We ran r2SCAN+D3(BJ)+SOC on SrRuCdH6 (R3m) and found that its volume is 10.8 Å³/atom. We ran r2SCAN-L on NbAgCu4 (F-43m) and found that its volume is 13.6 Å³/atom. When Ba2SrNa (P4mm) is calculated with LDA, the volume is 48.5 Å³/atom. We ran PBEsol on CoIr2Si6 (P-3m1) and found that its volume is 14.3 Å³/atom. When MnGa2Al6 (P-62m) is calculated with r²SCAN, the volume is 15.4 Å³/atom. When PbSiGe6 (I-4) (under biaxial strain of +1% in the (001) plane) is calculated with GFN1-xTB (tight binding), the volume is 25.9 Å³/atom. We ran r²SCAN on MgLuY (I4mm) and found that its volume is 28.4 Å³/atom. We ran r²SCAN on V3Ni2 (I4/mmm) (ε_[001] = -1%, uniaxial) and found that its volume is 11.9 Å³/atom. We ran r2SCAN+D3(BJ)-ATM on scrutinyite-type tin dioxide and found that its volume is 11.8 Å³/atom. Experimentally, SnO2 (P42/mnm) has a volume of 11.92 Å³/atom (diffraction). When L10 VIr (P4/mmm) is calculated with optB88-vdW, the volume is 13.9 Å³/atom. In experiments on VIr (P4/mmm), the volume is 14.00 Å³/atom (diffraction). We ran PBEsol on NbMo4Pt2Al (P-4m2) and found that its volume is 15.4 Å³/atom. We ran r2SCAN-L on K2Te (Fm-3m) (+4.5% uniaxial strain along [001]) and found that its volume is 45.7 Å³/atom. In experiments on unstrained K2Te (Fm-3m), the volume is 45.15 Å³/atom (diffraction).